Calculated properties

formula, space group, system, method, remark, result, experiment
SrHfO₂, #160, -, HSE06@PBE, -, computed band gap 0.9 eV, -
ordered In₀.₇₅Al₀.₂₅P, #215, (001) plane strained biaxially by -2.4%, WC, -, computed smallest direct gap 1.235 eV, "In0.75Al0.25P (alloy, P63mc): band gap = 2.05 eV (nanostructure, 300 K, cathodoluminescence)"
A15-type V₃Ge, -, -, DFT (r2SCAN), -, lattice constant a 4.740 Å; density 7.032 g/cm³; mean distance to the nearest neighbour 2.440 Å; shortest distance from V to its first shell of neighbours 2.370 Å; longest distance from V to its first shell of neighbours 2.902 Å, a = 4.775 Å (diffraction)
Ca2Ge, P63/mmc, -, DFT (LDA), -, density of states within about 0.2 eV of the Fermi level 0.092 states/eV per atom, -
half-Heusler YNiBi, -, -, GW (G₀W₀@PBE), -, computed band gap 0.7 eV, -
Fe4CuNi2, R-3m, -, PET-OMat-S (machine-learned potential), -, formation energy 0.1 eV per atom, -
Fe2OSe, R-3m, -, DFT (PBEsol), not the ground state, lattice constant a 3.273 Å; lattice constant c 15.93 Å; density 6.966 g/cm³; mean distance to the nearest neighbour 2.217 Å, -
Hg6Si2O7, C2/m, +1.6% uniaxial strain along [100], PET-MAD-S 1.6+D3(BJ) (machine-learned potential), -, volume 17 Å³ per atom, unstrained Hg6Si2O7 (C2/m): volume = 16.74 Å³/atom (diffraction)
AgYSe₂, #156, -, HSE06@PBE, -, computed smallest direct gap 1.988 eV, -
Sc₂Se₂Te, -, two-dimensional (2D) nanosheet, DFT (PBE), doubtful, ionization energy 5.4 eV, -
Sc3GaO6, R-3, -, DFT (LDA), -, volume 11 Å³ per atom, -
InGaAlN₃, #44, -, PET-MAD-S 1.6 (machine-learned potential), without LO-TO splitting, highest zone-center phonon 645 cm⁻¹, -
ordered Hf₀.₅Zr₀.₂₅Ti₀.₂₅O₂, #21, (001) plane strained biaxially by +1%, DFT (r2SCAN), -, volume 14 Å³ per atom, -
CsRbFCl, #123, -, HSE06@PBE, -, computed smallest direct gap 6.339 eV, -
ordered Ta₀.₅Nb₀.₅P, #44, (001) plane strained biaxially by +1.6%, SevenNet-l3i5 (machine-learned potential), -, volume 16 Å³ per atom, -
MoNiP, #189, -, DFT (PBE), -, density 8.318 g/cm³; mean distance to the nearest neighbour 2.311 Å; lattice constant a 5.852 Å; lattice constant c 3.749 Å; mean distance from the Mo site to its 11 nearest neighbours 2.676 Å, "density = 8.26 g/cm³ (ordered Fe2P (C22) type, measured density), a = 5.858, c = 3.668 Å (Fe2P type, 298 K, powder X-ray diffraction)"
ReSeTe, #164, -, PBE+D3(BJ), -, volume 21 Å³ per atom, -
NaBiZr₂O₆, #99, lattice fixed to that of NaBiTi₂O₆, GW (G₀W₀@PBE), -, computed band gap 3.7 eV, -
TiSi₂O₆, #5, -, WC, doubtful, electron effective mass 5.12 electron masses, -
wurtzite ZnO, P63mc, "+1% uniaxial strain along [0001], other dimensions held", DFT (PBE), doubtful, static dielectric constant 11, unstrained ZnO (P63mc): static permittivity = 8.5 (300 K)
Nb₂CN, #38, -, DFT (PBE), -, density of states within about 0.4 eV of the Fermi level 0.417 states/eV per atom, -
FeIrMn₂, #225, -0.5% [001] uniaxial strain, DFT (PBE), -, magnetic moment 1.8 μB per atom, -
Ca₆MnN₅, #193, FM ordering, PBE+U, -, largest spin moment on one atom 1.723 μB, -
Ni₆Si₂Ge, #174, lattice fixed to that of Pd₆Si₂Ge, MS2, -, density of states within about 0.2 eV of the Fermi level 0.357 states/eV per atom, -